| formula | symmetry | system | theory | remark | result | experiment |
|---|---|---|---|---|---|---|
| Sc2BiSbSe4Te2 | - | sheet, isotropic in-plane strain of +1% | PBEsol | - | reciprocal of the direction-averaged inverse hole effective mass 0.396 m_0; energy difference ΔE with respect to the unstrained lattice 1.441 meV atom⁻¹; mean in-plane stress (σxx + σyy)/2 (negative in compression) 0.864 N/m | - |
| TiSiC2 | P3m1 | - | PBE | - | calculated minimum direct band gap 1.287 eV | - |
| Hf4S7Se | P3m1 | - | MACE-MPA-0+D3(BJ) (machine-learned potential) | - | Hill shear modulus 25.71 GPa; modulus of elasticity (Hill average) 64.35 GPa; c11 149.9 GPa; c12 30.54 GPa; c13 11.32 GPa; c33 47.05 GPa | - |
| HfPtP2Cl2 | P2/m | - | RPBE | - | electronic density of states near the Fermi level (within about 0.2 eV) 0.262 states/eV per atom | - |
| BN | P-6m2 | at 8 GPa | GFN1-xTB (tight binding) | - | average volume per atom 7.5 Å³ per atom | BN (F-43m) at ambient pressure: volume 5.91 Å³/atom (diffraction) |
| LiAg3O2 | Ibam | +1.12% shear strain between [010] and [001] | PBEsol | - | reciprocal of the direction-averaged inverse hole effective mass 0.488 m_0; energy difference ΔE with respect to the unstrained lattice 0.136 meV atom⁻¹; τ_shear 0.285 GPa | - |
| HfW3O8 | P2/m | - | LDA | doubtful: it includes the strain energy of another functional's geometry | formation enthalpy -2.55 eV per atom | - |
| stannite Cu2MnSnS4 | I-42m | - | LDA | - | formation enthalpy -0.47 eV per atom | - |
| ScNbO4 | P-4m2 | 2 GPa | LDA | - | calculated bandgap 1.86 eV | ScNbO4 (monoclinic wolframite-type, P2/c) at ambient pressure: band gap 4.8 eV (powder, UV-vis diffuse reflectance) |
| Cu2InAlS4 | P-3m1 | - | PBE | - | electron band mass 0.34 m_0 | - |
| Mo2S3Se | Imm2 | -1.5% biaxial strain in the (001) plane | GFN1-xTB (tight binding) | doubtful: it relaxed to a cell whose proportions differ from the given one's by over 8% | energy difference ΔE with respect to the unstrained lattice 3.086 meV atom⁻¹; avg. in-plane stress (+ = tension) -1.865 GPa | - |
| Fe3Co2Ni7 | Amm2 | under uniaxial strain of -1% in the [001] direction | MEAM (force field) | - | average volume per atom 11.2 Å³ per atom | - |